Calculated properties

* Hf2IrN2 (space group I4/mmm): DFT-PBEsol volume 12.1 Å³/atom
* rock-salt CaO (space group Fm-3m), no spin: r2SCANh volume 13.7 Å³/atom; vs expt.: CaO (Fm-3m): volume 13.92 Å³/atom (300 K, diffraction)
* DyPd₅Ge (space group P4/mmm, #123): DFT (r2SCAN) volume 16.7 Å³/atom
* RhBiSb (space group P2₁/c, #14): DFT (r2SCAN) volume 23.5 Å³/atom
* Sc2Ni2Tl (space group Cmmm): DFT (r2SCAN) volume 17.6 Å³/atom
* InNb₃O₉ (space group P2₁, #4): r2SCAN+rVV10 volume 11.9 Å³/atom
* Sr₁₅PbGe₁₆O₄₈ (space group Fm3̄m, #225): r2SCANh volume 10.9 Å³/atom
* MgMoN2 (space group P63/mmc): r2SCANh volume 9.6 Å³/atom; vs expt.: volume 9.68 Å³/atom (298 K, diffraction)
* CaFe₅As₃ (space group P2₁/m, #11): DFT (r2SCAN) volume 15.1 Å³/atom; vs expt.: volume 14.78 Å³/atom (293 K, diffraction)
* CoNi3Si4 (space group P21/m): r2SCAN-L volume 12.0 Å³/atom
* MnFeGa (space group P6₃/mmc, #194): DFT (r2SCAN) volume 13.3 Å³/atom
* Mg₂CdS₃ (space group Cmc2₁, #36): r2SCAN+rVV10 volume 23.2 Å³/atom
* La₂Sc₂O (space group P3̄m1, #164): DFT (r2SCAN) volume 23.1 Å³/atom
* Cd(C₅H₃O₂N₂)(N₃) (space group P2₁/c, #14): DFT (r2SCAN) volume 13.7 Å³/atom; vs expt.: volume 11.88 Å³/atom (293 K, diffraction)
* Ga2GeTe (space group I-42d): DFT (r2SCAN) volume 26.5 Å³/atom
* SrV₆O₁₁ (space group Ama2, #40): r2SCAN+U volume 10.6 Å³/atom; vs expt.: SrV6O11 (P63/mmc): volume 10.70 Å³/atom (diffraction)
* NdAlGe (space group I4₁md, #109): DFT (r2SCAN) volume 22.2 Å³/atom
* TlCu₁₁Nb₄Te₁₆ (space group I4̄2m, #121): HSEsol volume 27.9 Å³/atom
* CdNbOF₅·4H₂O (space group P2₁, #4): r2SCAN+U+rVV10 volume 10.2 Å³/atom
* In4Se5S (space group C2/m): r2SCAN+rVV10 volume 25.1 Å³/atom
* HfZr₂N₄ (space group Cmcm, #63): r2SCANh volume 12.1 Å³/atom
* ThNCl (space group R3̄m, #166): optB86b-vdW volume 22.0 Å³/atom
* ZrAuGe₂ (space group P4/mmm, #123): r2SCAN+rVV10 volume 17.7 Å³/atom
* Bi8CrSb3S16Br4 (space group C2/m): r2SCAN+rVV10 volume 24.1 Å³/atom
* CsMoO₂F₃ (space group Imma, #74): r2SCAN+rVV10 volume 17.6 Å³/atom; vs expt.: volume 17.89 Å³/atom (diffraction)
* AgHg₂InTe₄ (space group I4̄, #82): r2SCAN+rVV10 volume 34.1 Å³/atom
* Cs₂SnTe₄ (space group Pnma, #62): r2SCAN+rVV10 volume 41.5 Å³/atom
* Zr₆Nb₆C₁₁ (space group C2/m, #12): DFT (r2SCAN) volume 12.6 Å³/atom
* Sr₂GaSe₄ (space group P2₁/c, #14): r2SCAN+rVV10 volume 27.3 Å³/atom
* Y₈ZrTi₃Sn₄O₂₈ (space group P2/m, #10): r2SCANh volume 12.3 Å³/atom
* Ba6Au3Sb (space group Amm2): DFT (r2SCAN) volume 38.7 Å³/atom
* ScHf₆N₈ (space group Fm3̄m, #225): revTPSS volume 12.0 Å³/atom